First-principles data

| formula | symmetry | method | elastic shear modulus [GPa] | modulus of elasticity [GPa] | observed |
|---|---|---|---|---|---|
| orthorhombic Ca2Rh5B4 | Fmmm | DFT (PBE) | 82.6 | 211 | - |
| hexagonal LaNiZn | P-62m | r2SCAN meta-GGA | 23 | 64 | - |
| alpha-PbO2-type SnO2 | Pbcn | DFT (PBE) | 78.3 | 203 | SnO2 (P42/mnm): Young's modulus 262 GPa (single crystal, Voigt-Reuss-Hill average of ultrasonic elastic constants); SnO2 (rutile, P42/mnm): shear modulus 101.8 GPa |
| tetragonal Ba2ZnBr4F2 | P-4m2 | r2SCAN meta-GGA | 13 | 34 | - |
| rhombohedral LaLu4N5 | R-3m | r2SCAN meta-GGA | 127.4 | 306 | - |
| cubic NaH | Fm-3m | r2SCAN meta-GGA | 21.7 | 50 | - |
| orthorhombic KBOS | Ima2 | r²SCAN+rVV10 | 11 | 28 | - |
| CaCu2Si2 | I4/mmm | r2SCAN meta-GGA | 61 | 152 | - |